- Ga2AlAs3(010) slab [Imm2], 12.2 Å film: PBE mean nearest-neighbor separation 2.478 Å, film thickness (nucleus to nucleus) 10.64 Å, smallest interatomic separation 2.465 Å
- CoCu [Pmmn], (001) surface, 15.0 Å film: PBEsol mean nearest-neighbor separation 2.419 Å, film thickness (nucleus to nucleus) 13.75 Å, smallest interatomic separation 2.401 Å
- TiMoP2(010) slab [Imm2], 8.2 Å film: r²SCAN E_surf 2.6 J/m^2
- 3R-WS2 [R3m], sheet, 2 layers: PBEsol+D3(BJ)-ATM+SOC energy of cleavage 0.7 J/m^2
- AlBN2(010) slab [Cm], 5.3 Å film: HSE06@PBE computed lowest direct bandgap 3.304 eV
- Cu2InAlO4(10-10) slab [P-3m1], 13.3 Å film: HSE06 ionization potential 5.6 eV
- Co4Pd [Immm]: MACE-MPA-0 (machine-learned potential) modulus of rigidity (Hill average) 90.80 GPa, E_VRH 233.5 GPa
- Sr2HfTiO6 [P4/mmm]: MACE-MPA-0 (machine-learned potential) cell volume per atom 13 Å^3/atom
- CuNi3Sn2, thin (001)-oriented layer, about 13 Å thick ({001} on the underlying tetragonal axes), with In for the outermost Sn: PBEsol+SOC workfunction 4.3 eV
- GeSi3 [R3m], As substituting for Ge, under +4.5% of biaxial strain in the (0001) plane ({111} on the underlying cubic axes), 6.25% As: PBE a 4.096 Å, c-axis lattice parameter 18.82 Å, ⟨d⟩ from the doped site to its 4 NNs 2.512 Å, relative change in volume per atom -0.362 %
- AuCuSn2 [P-6m2], Pb substituting for Sn (next to 6 Au), 1 in 16: PBEsol a 4.236 Å, c-axis lattice parameter 10.56 Å, ⟨d⟩ from the doped site to its 6 NNs 2.916 Å, relative change in volume per atom 0.629 %
- Li3PS4 [I-42m], (100) surface, 14.0 Å film: r²SCAN ionization potential 6.0 eV
- YMn6SnSi3Ge2 [P-6m2]: r²SCAN (remark: doubtful: it includes the strain energy of another functional's geometry) formation energy -0.3 eV per atom
- BeGeAs2(11-20) slab [R3m], 5.7 Å film: PBE+rVV10L density of states within about 0.2 eV of the Fermi energy 0.274 states/eV per atom
- Ga2AlP3 [P3m1], (11-20) surface, 7.8 Å film: PBE conduction band minimum below the vacuum level 4.2 eV
- HfVSi [P4/nmm], Al substituting for Si, 1 in 8: LDA density of states within about 0.4 eV of the Fermi energy 0.538 states/eV per atom
- Ga7As3Sb4 [P1], neutral interstitial F, 28-atom cell, from the pure elements: r2SCAN+SOC (remark: doubtful: it includes the strain energy of another functional's geometry) formation energy -2.2 eV
- delta1-MoN(11-20) slab, 8.6 Å film: PBE workfunction 4.3 eV; vs experimental value: MoN (phase not stated): work function 5.33 eV (capacitor top electrode material)
- WSi2, thin (001)-oriented layer, about 12 Å thick, with As for the outermost Si: PBE workfunction 4.9 eV
- ZrAsBr [P3m1], atomically thin sheet, 2 layers: PBE+D3(BJ) mean nearest-neighbor separation 2.687 Å, thickness excluding van der Waals radii 9.528 Å, average layer spacing d_avg 6.243 Å
- W2Mo2Se3STe4, sheet: r²SCAN (remark: doubtful) ionization potential 5.7 eV
- Ca4Li7Al [P2/m]: PBEsol mean nearest-neighbour (NN) distance of aluminum for a coordination number of 6 2.990 Å, mean nearest-neighbour (NN) distance of lithium for a coordination number of 6 3.007 Å
- CuZr2Sb3 [P-4m2]: PBE density of states within about 0.4 eV of the Fermi energy 0.590 states/eV per atom
- Hg3Zn2Se2Te3 [R3m], (11-20) surface, 6.7 Å film: PBE conduction band minimum below the vacuum level 4.3 eV
- FeMoSi2 [P21], (001) surface, 4.7 Å film: PBE density of states within about 0.2 eV of the Fermi energy 0.887 states/eV per atom, spin polarisation near the Fermi level -31.58 %, maximum site-projected spin moment 1.837 μ_B
- HfSnSe4 [C2/m], atomically thin sheet, 2 layers: PET-MAD-S 1.6+D3(BJ) (machine-learned potential) energy of cleavage 0.3 J/m^2
- HfSnS4 [P-3m1], As substituting for S (next to 3 Hf), 1 in 16: LDA (remark: doubtful) M_tot per cell 0.007 μ_B, maximum site-projected spin moment 0.001 μ_B
- ZrTiSi2(010) slab [Pmn21], 20.3 Å film: PW91 workfunction 2.7 eV
- Mg2SnGeO6 [R3]: MACE-MPA-0 (machine-learned potential) formation energy -2.2 eV per atom
- NiPdSi [F-43m]: PBEsol density of states within about 0.2 eV of the Fermi energy 0.653 states/eV per atom, average band velocity magnitude at EF 4.763 10⁵ m/s
- BiNbTe4 [Imma], (110) surface, 8.5 Å film: PBEsol workfunction 5.0 eV
- Cu3PSe4 [Pmn21]: r²SCAN a 7.676 Å, b 6.668 Å, c-axis lattice parameter 6.375 Å; vs experimental value: a = 7.685, b = 6.656, c = 6.377 Å (diffraction, on the paper's own axes)